Calculated properties

Ag2GeHgS2SeTe [P1], using the Ag2HgSnS2TeSe cell parameters by r2SCAN => lowest optical phonon frequency at Γ (imaginary shown as negative) 22.23 cm^-1
VFe4Pd [F-43m] by MACE-MPA-0 (machine-learned potential) => vL (polycrystal) 6.006 km/s, aggregate shear-wave velocity VS 3.354 km/s, Debye temperature from elastic constants 476.1 K
Ba2Br2CN2 [C2/m] by r2SCAN => E_form -1.73 eV atom⁻¹
CaCO3 [Imm2] by vdW-DF-C09 => E_form -2.50 eV atom⁻¹; vs lab value: CaCO3 (calcite, R-3c): formation enthalpy -1206.9 kJ/mol
ilmenite-type lithium metaarsenate [R-3] by evGW0@r2SCAN => theoretical energy band gap 6.99 eV
ordered Sn0.375Si0.125Ge0.5 [R3m] by r2SCAN => density of states within about 0.2 eV of the Fermi energy 0.110 states/eV per atom
titanium tungsten indium carbide (TiWInC) [P-6m2] by PBEsol => compression modulus 176 GPa
Mg2In2Se3Te2 [P-3m1] by rev-vdW-DF2 => theoretical energy band gap 1.08 eV
manganese vanadium selenide (MnVSe4) [P2/m] by HSE06 => total magnetic moment per atom 0.69 μB per atom
intermetallic RbAu5 [P6/mmm] by r2SCAN+SOC => density of states within about 0.2 eV of the Fermi energy 0.221 states/eV per atom
ordered Sn0.125Ge0.125Si0.75 [Pm], +2.25% shear deformation between [100] and [001] by PBEsol => lowest optical phonon frequency at Γ (imaginary shown as negative) 43.09 cm^-1
manganese vanadium cobalt silicide (MnVCo6Si4) [C2/m] by PBEsol => lowest optical phonon frequency at Γ (imaginary shown as negative) 122.0 cm^-1
AsLaSSr [R3m], +1.8% shear deformation between [11-20] and [0001] by PBEsol (remark: doubtful) => average high-frequency dielectric constant 9.715, isotropically averaged refractive index n(λ → ∞) 3.117
hexagonal cadmium telluride, +3% equibiaxial strain in (11-20) by HSE06 => mean atomic volume 36.6 A^3/atom; vs lab value: unstrained CdTe (F-43m): volume 34.01 Å³/atom (diffraction)
CdHg3Te4 [P-4m2], on the lattice of MgHg3Te4 by PET-MAD-S 1.6 (machine-learned potential) (remark: without LO-TO splitting) => maximum zone-center phonon frequency (no LO-TO splitting) 144 cm^-1
barium calcium iodide (BaCa2I6) [P-31m] by PBEsol => maximum zone-centre phonon frequency ω_max of the modelled cell 189.0 cm^-1
Al2Se2Te [I41md], at 2 GPa by PET-OMat-S (machine-learned potential) => mean atomic volume 27.5 A^3/atom
intermetallic NbPd2 [C2/m] by r2SCAN => mean atomic volume 15.6 A^3/atom
O4PV [I4_1/amd] by PBEsol => E_form -2.19 eV atom⁻¹
tin telluride (Sn2Te3) [R-3m] by r2SCAN+rVV10 (remark: without LO-TO splitting) => maximum zone-center phonon frequency (no LO-TO splitting) 173 cm^-1
intermetallic Mg4PdTl [I422] by HSE06 => lowest optical phonon frequency at Γ (imaginary shown as negative) 68.69 cm^-1
zirconium palladium phosphide (ZrPdP) [P-62m] by vdW-DF-C09 => E_form -1.16 eV atom⁻¹
MgScCu4 [F-43m], +2% uniaxial strain along [111] by HSE06 => density of states within about 0.2 eV of the Fermi energy 0.422 states/eV per atom, energy difference ΔE with respect to the unstrained lattice 2.675 meV atom⁻¹, σ (uniaxial, tension positive) 2.922 GPa
scandium vanadate [P2/c] by r2SCAN => lowest optical phonon frequency at Γ (imaginary shown as negative) 58.30 cm^-1, average high-frequency dielectric constant 6.021, isotropically averaged refractive index n(λ → ∞) 2.454